Simulation summary

Measurements on ScAs (Fm-3m) find a volume of 20.39 Å³/atom (diffraction). B1 ScAs was studied in DFT-LDA, where its volume equals 19.2 Å³/atom.
Within GGA-PBEsol, tetragonal Hg2SeS (No. 115) is found to have a transverse speed of sound in a polycrystal of 1.363 km/s and an elastic Debye temperature of 152.2 K.
Experimentally, Ir3Nb (Pm-3m) has a volume of 14.75 Å³/atom (diffraction). Within SCAN, L12 Ir3Nb is found to have a volume of 14.3 Å³/atom.
Within GGA-PBEsol, tetragonal RuMoNb2 (No. 123) is found to have an elastic Debye temperature of 414.8 K.
Within GGA-PBEsol, rhombohedral InLuO3 (No. 167) is found to have a volume of 13.8 Å³/atom.
orthorhombic TiZr3N4 (No. 65) was studied in r²SCAN, where its formation energy equals -1.90 eV/atom.
In experiments on InN (P63mc), the band gap is 0.7 eV (photoluminescence). Within r2SCAN0, InN is found to have a theoretical band gap of 1.65 eV.
trigonal AlBP2 (No. 156) (+3% strain applied along the [1-100] axis) was studied in GGA-PBEsol, where its shear modulus (Hill average) equals 69.11 GPa, its Young's modulus (Hill average) equals 168.7 GPa, its energy relative to the unstrained cell equals 7.732 meV/atom, its uniaxial stress, positive in tension equals 5.162 GPa and its Poisson's ratio (Hill average) equals 0.220.
antifluorite Sr2Si was studied in PBE0, where its theoretical smallest direct gap equals 1.345 eV.
Within PET-OMAD-S (machine-learned potential), rhombohedral RuTi (No. 166) is found to have a bulk modulus of 206 GPa.
When InI (Cmcm) at ambient pressure is measured, the volume is 37.35 Å³/atom (diffraction). orthorhombic InI (No. 63) (2 GPa) was studied in PET-OMAD-S (machine-learned potential), where its volume equals 31.8 Å³/atom.
Experimentally, AlPO4 (phase not stated) at ambient pressure has an optical gap of 8.1 eV. AlPO4 (I-4) (at 12 GPa) was studied in GW (G₀W₀@PBEsol), where its theoretical band gap equals 9.22 eV.
ZnCd3O4 (Pm-3m) was studied in GGA-PBEsol, where its elastic Debye temperature equals 371.5 K.
Within PET-OMAD-S (machine-learned potential), zinc blende SiGe is found to have a shear modulus (Hill average) of 46.44 GPa, a Young's modulus (Hill average) of 115.9 GPa, an elastic constant C11 of 120.8 GPa, an elastic constant C12 of 54.38 GPa, an elastic constant C44 of 58.12 GPa and a Poisson's ratio (Hill average) of 0.248.
cubic BaCl2 was studied in revPBE+D3, where its Poisson's ratio (Hill average) equals 0.327, its longitudinal speed of sound in a polycrystal equals 3.523 km/s, its transverse speed of sound in a polycrystal equals 1.785 km/s and its elastic Debye temperature equals 183.8 K.
Within MEAM (force field), B2 PdCu (Pm-3m) (-1% uniaxial strain along [110]) is found to have an energy relative to the unstrained cell of 0.223 meV/atom and a uniaxial stress, positive in tension of -0.527 GPa.
Within PBE+D3(BJ), rhombohedral BaCO3 (No. 160) is found to have an electron effective mass of 0.96 m_e.
Within PET-OMAD-S (machine-learned potential), rhombohedral InRbSe2 (No. 166) is found to have an elastic constant C44 of 19.90 GPa, a Poisson's ratio (Hill average) of 0.302, a longitudinal speed of sound in a polycrystal of 3.442 km/s, a transverse speed of sound in a polycrystal of 1.831 km/s and an elastic Debye temperature of 200.1 K.
tetragonal VTi2C3 (No. 139) was studied in PET-MAD-S 1.6 (machine-learned potential), where its elastic constant C44 equals 150.6 GPa, its Poisson's ratio (Hill average) equals 0.210, its longitudinal speed of sound in a polycrystal equals 9.537 km/s, its transverse speed of sound in a polycrystal equals 5.777 km/s and its elastic Debye temperature equals 887.2 K.
hexagonal SrSi2 (No. 191) was studied in RPBE, where its density of states within about 0.2 eV of the Fermi level equals 0.613 states/eV per atom and its mean Fermi velocity equals 6.299 10⁵ m/s.
Within revTPSS, trigonal AlGaN2 (No. 156) is found to have an electron effective mass of 0.22 m_e.
Within GGA-PBEsol, rock-salt LiCl (Fm-3m) (+2.4% biaxial strain in the (001) plane) is found to have an energy relative to the unstrained cell of 3.389 meV/atom and a mean in-plane stress, positive in tension of 1.459 GPa.
Heusler InNi2Mg (No. 225) was studied in r²SCAN, where its density of states within about 0.2 eV of the Fermi level equals 0.590 states/eV per atom and its mean Fermi velocity equals 5.683 10⁵ m/s.
tetragonal Pd2ZrSi2 (No. 139) was studied in GGA-PBEsol, where its volume equals 15.6 Å³/atom.